Q: What does PBEsol give for Sn2SSe (space group I41/amd, no. 141) (at the lattice parameters of Pb2SSe)?
A: The lowest zone-center optical phonon frequency (negative if imaginary) is -88.72 cm^-1.

Q: What does HSE06 give for BeZn2O3 (space group Imm2, no. 44)?
A: The theoretical band gap E_g is 3.6 eV.

Q: What does GW (G₀W₀@r²SCAN) give for BeHg3S4 (space group I-42m, no. 121) (-0.5% (001) biaxial strain)?
A: The theoretical band gap E_g is 1.3 eV.

Task: estimate the r²SCAN result for Cu2InAlTe2Se2 (space group P1, no. 1).
Answer: CBM effective mass 0.10 mₑ

Q: What does PBEsol give for Lu2AsBi (space group R-3m, no. 166) (-1.2% (0001) biaxial strain)?
A: The electronic density of states near the Fermi level (within about 0.2 eV) is 0.219 states/eV per atom, the mean Fermi velocity ⟨v_F⟩ is 6.790 10⁵ m/s, the energy relative to the unstrained structure is 2.571 meV/atom and the average in-plane stress (tensile positive) is -1.289 GPa.

Q: What does r²SCAN give for Co3Al2 (space group R-3m, no. 166)?
A: The density ρ is 5.970 g cm⁻³, the average nearest-neighbor distance is 2.463 Å, the unit-cell edge length a is 4.942 Å, the length of lattice vector c is 18.21 Å and the mean radius of the first coordination shell around the aluminum site is 2.506 Å.

Task: estimate the PBEsol on HSE06 bands with spin–orbit coupling result for B2PAs (space group P-4m2).
Answer: electron mobility (∥ c, 300 K) 1007 cm²/(V s)

Task: estimate the r²SCAN result for ScTiAg4Al2 (space group P4/mmm, no. 123).
Answer: ΔH_f -0.2 eV atom⁻¹

Task: estimate the HSE06 result for TaW2Ti (space group Imm2) (remark: without LO-TO splitting).
Answer: maximum zone-center phonon frequency (no LO-TO splitting) 261 cm^-1

Q: What does r²SCAN give for Cs2CdS2 (space group Ibam, no. 72) (-0.8% (010) biaxial strain) (remark: without LO-TO splitting)?
A: The maximum zone-center phonon frequency (no LO-TO splitting) is 272 cm^-1.

Q: What does PBEsol give for LaSi2Al2 (space group I4/mmm)?
A: The out-of-plane (c-axis) ρλ product is 6.698 10⁻¹⁶ Ω m².

Task: estimate the r²SCAN result for AlAu2Cu9 (space group P-3m1, no. 164) (remark: without LO-TO splitting).
Answer: maximum zone-center phonon frequency (no LO-TO splitting) 300 cm^-1

Q: What does HSE06 give for Ir3Pb2Al (space group P4/mmm, no. 123) (at the lattice parameters of Ir3Ga2Al)?
A: The theoretical band gap E_g is 0.0 eV.

Q: What does optPBE-vdW give for Nb3Rh (space group Pm-3n, no. 223)?
A: The ΔH_f is -0.3 eV atom⁻¹.

Q: What does HSE06 give for Cd2Zn3Se4Te (space group R3m, no. 160)?
A: The theoretical direct gap E_g,dir is 0.751 eV.

Q: What does mBEEF give for Os2B3 (space group P63/mmc, no. 194)?
A: The electronic density of states near the Fermi level (within about 0.2 eV) is 0.182 states/eV per atom.

Q: What does Hartree-Fock give for InSiTe2S (space group C2, no. 5) (at 1 GPa)?
A: The theoretical band gap E_g is 6.2 eV.

Q: What does CHGNet 0.3.0 (machine-learned potential) give for ScMnAsO (space group P4/nmm, no. 129) (+1% biaxial (001) strain at constant perpendicular cell length) (remark: without LO-TO splitting)?
A: The maximum zone-center phonon frequency (no LO-TO splitting) is 474 cm^-1.

Q: What does r²SCAN give for K3H3BrCl2I3 (space group P1, no. 1)?
A: The ε_∞ (isotropic average) is 2.459 and the zero-frequency electronic refractive index (directional average) is 1.568.

Q: What does r²SCAN+rVV10 give for Hg3SSe2 (space group C2/c, no. 15)?
A: The cell volume per atom is 26 Å3/atom.

In experiments on unstrained ScVO4 (I41/amd), the volume is 11.79 Å³/atom (296 K, diffraction).
Task: estimate the PBEsol result for scheelite-type ScVO4 (space group I41/a) (-1% biaxial strain in the (110) plane).
Answer: cell volume per atom 10 Å3/atom

As measured, unstrained Zr3N4 (cubic (c-Zr3N4), I-43d) has a band gap of 1.6 eV.
Task: estimate the DD-RSH-CAM result for Zr3N4 (space group R-3m) (+1.6% biaxial strain in the (0001) plane).
Answer: theoretical direct gap E_g,dir 2.005 eV

Q: What does PBEsol give for HgZnS2 (space group Pna21, no. 33) (-1% (001) biaxial strain)?
A: The lowest zone-center optical phonon frequency (negative if imaginary) is 30.84 cm^-1.

Q: What does HSE06 give for Pt4Sn (space group I4/m)?
A: The electronic density of states near the Fermi level (within about 0.2 eV) is 0.466 states/eV per atom.